crystal, symmetry, system, theory, result, lab value
orthorhombic Sn₂AlLiO₆, "Pmm2, orthorhombic", -, rigid-ion Morse (force field), average volume per atom 11.9 Å³ per atom, -
hexagonal ReMoP₂Cl₂, "P-6m2, hexagonal", -, PBE+D3(BJ), density of states N(E) averaged over approximately EF ± 0.2 eV 0.858 states/eV per atom, -
monoclinic selenium, "C2/m, monoclinic", under an applied pressure of 2 GPa, LDA, Fermi velocity averaged over the Fermi surface 5.671 10⁵ m/s, -
tetragonal Ga₅Te₃S₂, "I4/mmm, tetragonal", -, PBEsol, density 5.972 g/cc; average nearest-neighbor distance ⟨dNN⟩ 2.640 Å; unit-cell parameter a 3.947 Å; unit-cell edge length c 28.39 Å; d_avg (Ga site to first-shell neighbours) 2.755 Å, -
hexagonal PbV₃, "P6₃/mmc, hexagonal", +1% biaxial strain parallel to (0001), r2SCAN, unit-cell parameter a 5.787 Å; unit-cell edge length c 4.497 Å; density 9.167 g/cc; average nearest-neighbor distance ⟨dNN⟩ 2.608 Å; shortest V–X distance (X in the first shell) 2.509 Å; maximum distance from V to its first-shell neighbors 3.278 Å, -
Au, Fm-3m, -, PBEsol, density 18.94 g/cc; unit-cell parameter a 4.103 Å, "density 19.3 g/cm³ (fc cubic, 293 K), a = 4.08 Å (fcc)"
rhombohedral TaCo₃Li₂O₈, "R-3m, rhombohedral", uniaxially strained by -2% along [0001], PET-MAD-S 1.6 (machine-learned potential), "energy difference ΔE with respect to the unstrained lattice 2.617 meV per atom; σ (uniaxial, tension positive) -4.413 GPa", -
orthorhombic HfWO₄, "Cmmm, orthorhombic", -, r2SCAN, density of states N(E) averaged over approximately EF ± 0.2 eV 0.762 states/eV per atom, -